First-principles data

TiSiO4 (Cmmm) | MACE-MPA-0 (machine-learned potential) | atomic volume: 9.3 A^3/atom
PbCd$_6$HgSe$_8$ (Pm, #6), ε$_{biax}$ = +0.5% in the (001) plane | DFT-LDA | atomic volume: 28.8 A^3/atom
calcium disilicide (Fm$\bar{3}$m, #225) | SevenNet-l3i5 (machine-learned potential) | atomic volume: 24.7 A^3/atom [lab value: CaSi2 (P-3m1): volume 22.25 Å³/atom (diffraction)]
Li4AgCl5 (I4/mmm) | DFT (PBE) | atomic volume: 18.6 A^3/atom
L12 FeNi$_3$, ε_[111] = +1%, uniaxial | EAM (force field) | atomic volume: 10.4 A^3/atom [lab value: unstrained FeNi3 (Pm-3m): volume 11.14 Å³/atom (diffraction)]
BaPbO3 (Imma) | DFT (r2SCAN) | atomic volume: 15.9 A^3/atom [lab value: volume 15.44 Å³/atom (diffraction)]
PtNi$_3$Ge$_4$ (R3, #146) | DFT (PBEsol) | atomic volume: 13.5 A^3/atom
Ca3WO6 (P21/c), +0.8% biaxial strain in the (001) plane | SevenNet-l3i5 (machine-learned potential) | atomic volume: 13.5 A^3/atom [lab value: unstrained Ca3WO6 (P21/c): volume 12.91 Å³/atom (diffraction)]
Ga$_5$AlN$_6$ (P3m1, #156), ε_[11$\bar{2}$0] = -1%, uniaxial | GFN1-xTB (tight binding) | atomic volume: 12.8 A^3/atom
cubic PbTiO3 (Pm-3m), started as Pm-3m | DFT (PBE) | atomic volume: 12.6 A^3/atom [lab value: PbTiO3 (P4mm): volume 12.63 Å³/atom (diffraction)]
AuCu$_4$Al$_5$ (Cm, #8) | DFT (PBEsol) | atomic volume: 14.4 A^3/atom
NiAs-type chromium monoantimonide | MACE-MPA-0 (machine-learned potential) | atomic volume: 21.2 A^3/atom [lab value: volume 19.88 Å³/atom (diffraction)]